First-principles data

Calculations on Hf2Se4Te2Zr [C2/m] with PBE+D3(BJ) yield an a of 14.31 Å, a b-axis lattice constant of 3.769 Å, a lattice constant c of 9.003 Å, a theoretical density of 7.253 g/cc, a nearest-neighbor distance averaged over all atoms of 2.710 Å and an angle between the a and c axes of the conventional cell of 106.1 °.

With PBE, we obtain for an ultrathin sheet of MnNiP2S6 an a of 5.938 Å, a nearest-neighbor distance averaged over all atoms of 2.145 Å, a thickness t measured between outermost atomic centres of 3.173 Å, a distance from manganese to the closest atom in its first coordination shell of 2.594 Å and a distance from Mn to its farthest first-shell neighbor of 2.594 Å.

With PBE, we obtain for Nd2AlGaO6 [R-3] (at 15 GPa) an a of 5.331 Å, a lattice constant c of 12.80 Å, a theoretical density of 7.608 g/cc, a nearest-neighbor distance averaged over all atoms of 1.965 Å and a Nd-site bond length averaged over the 3 nearest neighbours of 2.335 Å.

Calculations on HfO6Pb2Zr [P4/mmm] with LDA yield an a of 4.095 Å, a lattice constant c of 8.193 Å, a theoretical density of 9.426 g/cc, a nearest-neighbor distance averaged over all atoms of 2.212 Å and a distance from zirconium to the closest atom in its first coordination shell of 2.048 Å.

With PBE+D3(BJ), we obtain for As2AlB3N6 [P3m1] (at 8 GPa) an a of 2.636 Å, a lattice constant c of 19.06 Å, a theoretical density of 4.245 g/cc and a nearest-neighbor distance averaged over all atoms of 1.710 Å.

Calculations on C3Mo3Sn2Zr2 [P3m1] with PBE yield an a of 3.359 Å, a lattice constant c of 18.57 Å, a theoretical density of 6.806 g/cc, a nearest-neighbor distance averaged over all atoms of 2.297 Å, a distance from zirconium to the closest atom in its first coordination shell of 2.819 Å and a distance from Zr to its farthest first-shell neighbor of 3.359 Å.

Calculations on HfO6Sc2Sr [Imm2] with PBEsol yield an a of 5.753 Å, a b-axis lattice constant of 7.933 Å, a lattice constant c of 5.477 Å, a theoretical density of 6.006 g/cc, a nearest-neighbor distance averaged over all atoms of 2.062 Å and a distance from scandium to the closest atom in its first coordination shell of 1.990 Å.

Calculations on C3Ta2V [Immm] ((100) biaxial strain, ε = +1.2%) with PBEsol yield an a of 3.061 Å, a b-axis lattice constant of 4.418 Å, a lattice constant c of 9.343 Å, a theoretical density of 11.80 g/cc, a nearest-neighbor distance averaged over all atoms of 2.162 Å and a distance from carbon to the closest atom in its first coordination shell of 2.152 Å.

As measured, O6Se2Ti (P21/c) has a = 4.741, b = 8.255, c = 6.755 Å (crystal structure determination, on the paper's own axes). Calculations on O6Se2Ti [P21/c] ((100) biaxial strain, ε = -3%) with PBE yield an a of 4.865 Å, a b-axis lattice constant of 8.222 Å, a lattice constant c of 6.913 Å, a theoretical density of 3.854 g/cc, a nearest-neighbor distance averaged over all atoms of 1.743 Å and a distance from titanium to the closest atom in its first coordination shell of 1.925 Å.

With r2SCAN, we obtain for CaKNbO6W [F-43m] an a of 7.936 Å, a theoretical density of 6.005 g/cc and a nearest-neighbor distance averaged over all atoms of 2.135 Å.

In the lab, unstrained Si3N4 (α, P31c) shows a = 7.758, c = 5.623 Å (single crystal) and a density of 3.2 g/cm³ (ceramic, hot pressed). Calculations on alpha-silicon nitride [P31c] (+2.4% [11-20] uniaxial strain) with PBE yield an a of 7.840 Å, a lattice constant c of 5.653 Å, a theoretical density of 3.051 g/cc, a nearest-neighbor distance averaged over all atoms of 1.750 Å, a distance from nitrogen to the closest atom in its first coordination shell of 1.738 Å and a distance from N to its farthest first-shell neighbor of 1.778 Å.

Calculations on MgO6Si2Zn [R3] (under an applied pressure of 6 GPa) with r2SCAN yield an a of 4.707 Å, a lattice constant c of 13.51 Å, a theoretical density of 4.650 g/cc, a nearest-neighbor distance averaged over all atoms of 1.798 Å and a Si-site bond length averaged over the 6 nearest neighbours of 1.784 Å.

In experiments on LiInS2 (Pna21), a = 6.887, b = 8.05, c = 6.474 Å (diffraction, on the paper's own axes) and the density is 3.52 g/cm³ (single crystal, as-grown, yellowish). Calculations on beta-NaFeO2-type lithium indium sulfide with PBE yield an a of 6.989 Å, a b-axis lattice constant of 8.154 Å, a lattice constant c of 6.579 Å, a theoretical density of 3.293 g/cc, a nearest-neighbor distance averaged over all atoms of 2.466 Å and a distance from sulfur to the closest atom in its first coordination shell of 2.454 Å.

With PBE, we obtain for HfZrTi2O8 [Pm] an a of 5.352 Å, a b-axis lattice constant of 3.439 Å, a lattice constant c of 7.429 Å, a theoretical density of 6.160 g/cc, a nearest-neighbor distance averaged over all atoms of 1.981 Å and an angle between the a and c axes of the conventional cell of 103.3 °.

Calculations on Co6NbW [P4/mmm] with r2SCAN yield an a of 3.581 Å, a lattice constant c of 7.159 Å, a theoretical density of 11.40 g/cc, a nearest-neighbor distance averaged over all atoms of 2.510 Å, a distance from cobalt to the closest atom in its first coordination shell of 2.502 Å and a distance from Co to its farthest first-shell neighbor of 2.562 Å.

Calculations on S2SeSn5Te2 [I4mm] (under an applied pressure of 1.5 GPa) with PBE yield an a of 4.293 Å, a lattice constant c of 31.04 Å, a theoretical density of 5.759 g/cc, a nearest-neighbor distance averaged over all atoms of 2.832 Å, a distance from tellurium to the closest atom in its first coordination shell of 3.008 Å and a distance from Te to its farthest first-shell neighbor of 3.386 Å.

With r2SCAN+rVV10, we obtain for Sn5Ge3O8 [Imm2] (+1.5% biaxial strain in the (001) plane) an a of 5.300 Å, a b-axis lattice constant of 5.317 Å, a lattice constant c of 18.41 Å, a theoretical density of 6.014 g/cc, a nearest-neighbor distance averaged over all atoms of 2.122 Å and a distance from germanium to the closest atom in its first coordination shell of 2.073 Å.

Calculations on AsGaInP [Cm] ((001) biaxial strain, ε = -1.5%) with PBE yield an a of 13.52 Å, a b-axis lattice constant of 4.065 Å, a lattice constant c of 7.237 Å, a theoretical density of 4.913 g/cc, a nearest-neighbor distance averaged over all atoms of 2.454 Å and a distance from indium to the closest atom in its first coordination shell of 2.553 Å.

Calculations on MgO3Zn2 [P3m1] with PBEsol yield an a of 3.231 Å, a lattice constant c of 7.868 Å, a theoretical density of 4.741 g/cc and a nearest-neighbor distance averaged over all atoms of 1.970 Å.

With PBE, we obtain for EuMnO2 [R-3m] (remark: not the ground state) an a of 3.422 Å, a lattice constant c of 16.06 Å, a theoretical density of 7.309 g/cc, a nearest-neighbor distance averaged over all atoms of 2.351 Å, a distance from oxygen to the closest atom in its first coordination shell of 2.313 Å and a distance from O to its farthest first-shell neighbor of 2.464 Å.

Calculations on HfSi3O8 [Fmm2] (at 3 GPa) with PBEsol yield an a of 5.433 Å, a b-axis lattice constant of 12.84 Å, a lattice constant c of 13.68 Å, a theoretical density of 2.720 g/cc, a nearest-neighbor distance averaged over all atoms of 1.630 Å and a distance from silicon to the closest atom in its first coordination shell of 1.601 Å.

Calculations on Ge2HfTi [Cmmm] with PBE yield an a of 3.841 Å, a b-axis lattice constant of 4.862 Å, a lattice constant c of 7.567 Å, a theoretical density of 8.734 g/cc and a nearest-neighbor distance averaged over all atoms of 2.664 Å.

With PBEsol, we obtain for AuNi3 [Pm-3m] an a of 3.639 Å, a theoretical density of 12.86 g/cc and a nearest-neighbor distance averaged over all atoms of 2.573 Å.

With PBE+D3(BJ), we obtain for AuF4Sc [Cmmm] an a of 7.711 Å, a b-axis lattice constant of 8.144 Å, a lattice constant c of 3.193 Å, a theoretical density of 5.266 g/cc and a nearest-neighbor distance averaged over all atoms of 2.089 Å.